DFT results

[DFT-PBEsol] orthorhombic ordered Hf0.25Ti0.75O2 (Cmmm), same cell size and shape as GeTi3O8: static εr = 74.5
[DFT-PBEsol] cubic TiSnBa2O6 (Fm-3m): static εr = 31.0
[DFT-PBE] γ-Ge3N4 (Fd-3m): static εr = 16.4; vs experiment: Ge3N4 (phase not stated): static permittivity = 6.5 (film)
[DFT-PBE] rhombohedral GeSi2N4 (R3m), [0001] axis strained uniaxially by +1.5%: static εr = 14.1
[DFT-PBEsol] Al2PAs (R3m): static εr = 11.0
[DFT-PBE] orthorhombic ordered Ge0.5Si0.5O2 (Cmmm), +2.4% strain along the [100] axis, no transverse cell relaxation: static εr = 14.9
[DFT-PBEsol] anatase-type SnO2 (I41/amd), under biaxial strain of -1.2% in the (001) plane: static εr = 9.5; vs experiment: unstrained SnO2 (P42/mnm): static permittivity = 12.5
[DFT-PBEsol] GaN: static εr = 10.5; vs experiment: static permittivity = 9 (hexagonal, 298 K)
[PBE+D3(BJ)] trigonal ordered MoS1.5Se0.5 (P3m1), [11-20] axis strained uniaxially by +1% (remark: doubtful): static εr = 13.6
[DFT-PBEsol] rutile-type ZrO2 (P42/mnm): static εr = 35.5; vs experiment: ZrO2 (tetragonal, P42/nmc): static permittivity = 26 (ceramic, 298 K, at 100 kHz)
[DFT-PBEsol] rhombohedral ordered PbZr0.5Ti0.5O3 (R3m): static εr = 139.9; vs experiment: PbZr0.5Ti0.5O3 (alloy): static permittivity = 1800
[DFT-r2SCAN] luzonite Ga0.75Al0.25As, pressure: 2 GPa: static εr = 12.2
[PBE+D3(BJ)] orthorhombic ordered Mg0.5Zn0.5O (Pmma): static εr = 11.8
[DFT-PBEsol] pyrochlore In2Ge2O7: static εr = 20.0
[DFT-PBEsol] monoclinic ordered NaSbTe0.5Se1.5 (Pm), under biaxial strain of -2% in the (001) plane (remark: doubtful): static εr = 46.7
[DFT-PBEsol] trigonal GaBP2 (P3m1) (remark: doubtful): static εr = 11.2
[DFT-PBEsol] zincblende BP: static εr = 9.5; vs experiment: static permittivity = 11
[DFT-PBEsol] Al4P2AsSb (Pmm2) (remark: doubtful): static εr = 11.8
[DFT (LDA)] hexagonal ordered ScGa0.5Al0.5O3 (P-6m2): static εr = 21.3
[DFT-PBEsol] Ca2ZnN2 (I4/mmm), +2.4% biaxial strain in the (001) plane (remark: doubtful): static εr = 17.4
[DFT-PBEsol] trigonal ordered AlIn0.5Ga0.5O3 (P-3m1): static εr = 12.0
[DFT-r2SCAN] CaTiO3 (P4mm): static εr = 44.4; vs experiment: CaTiO3 (perovskite, Pnma): static permittivity = 160 (ceramic, 298 K)
[PBE+D3(BJ)] rhombohedral ordered GaSe0.5S0.5 (R3m), strained +1.12% in shear between [1-100] and [0001] (remark: doubtful): static εr = 9.7
[DFT-PBE] cubic BaZrO3 (Pm-3m), +0.8% biaxial strain in the (110) plane (remark: doubtful): static εr = 93.1; vs experiment: unstrained BaZrO3 (perovskite, Pm-3m): static permittivity = 40 (ceramic)